Task: estimate the r2SCAN result for ordered Ba0.5Sr0.5CoF4 (#11).
Answer: total magnetic moment per atom 0.0 μB/atom

Task: estimate the PBEsol result for In3GaN3As (#156) (ε_biax = -1% in the (11-20) plane) (remark: without LO-TO splitting).
Answer: maximum zone-center phonon frequency (no LO-TO splitting) 551 cm^-1

Q: What does PBEsol give for Y2Si2O7 (yttrium pyrosilicate) (#227) (at 6 GPa)?
A: The volume per atom is 10 Å³ per atom.
In experiments on Y2Si2O7 (C2/m) at ambient pressure, the volume is 12.91 Å³/atom (100 K, diffraction).

Q: What does MS2 give for α-tantalum hemicarbide (#164) (ε_biax = +2% in the (0001) plane)?
A: The volume per atom is 14 Å³ per atom.
Experimentally, unstrained Ta2C (P-3m1) has a volume of 13.77 Å³/atom (293 K, diffraction).